With PBE+D3(BJ), we obtain for Ga3NAs2 [I-4m2] a volume of 19.0 Å³ per atom.
With PBE+D3(BJ), we obtain for As1 Br1 Cd2 [P3m1] a volume of 31.0 Å³ per atom.
Calculations on θ-Ga₂Cu [P4/mmm] with SevenNet-l3i5 (machine-learned potential) yield a volume of 16.8 Å³ per atom. When it is measured, the volume is 15.59 Å³/atom (diffraction).
With MACE-MPA-0+D3(BJ) (machine-learned potential), we obtain for fluorite silica a volume of 7.8 Å³ per atom. When SiO2 (P3221) is measured, the volume is 12.56 Å³/atom (298 K, diffraction).
With SevenNet-l3i5+D3(BJ) (machine-learned potential), we obtain for ordered CuIn₀.₅Ga₀.₅O₂ [P6̄m2] (uniaxially strained by +1.5% along [0001]) a volume of 12.5 Å³ per atom.
Calculations on L10 iron palladium [P4/mmm] (at 2.5 GPa) with PET-OMat-S (machine-learned potential) yield a volume of 12.8 Å³ per atom.
With PET-OMat-S (machine-learned potential), we obtain for Ga6 Se7 [P2₁/m] (at 4 GPa) a volume of 20.9 Å³ per atom.
With MACE-MPA-0 (machine-learned potential), we obtain for gallium-I a volume of 20.2 Å³ per atom. When it is measured, the volume is 19.47 Å³/atom (diffraction).
Calculations on NaGeI3 [R3m] with r2SCAN meta-GGA yield a volume of 45.5 Å³ per atom.
Calculations on Ba1 Br1 Cu2 P1 [I4mm] with PET-OMAD-S (machine-learned potential) yield a volume of 22.5 Å³ per atom.
Calculations on Mo1 O6 V3 [R3] ((0001) plane strained biaxially by +1.6%) with PET-OMat-S (machine-learned potential) yield a volume of 11.3 Å³ per atom.
Calculations on Ga5 In1 N6 [Cm] with PET-OMAD-S (machine-learned potential) yield a volume of 12.0 Å³ per atom.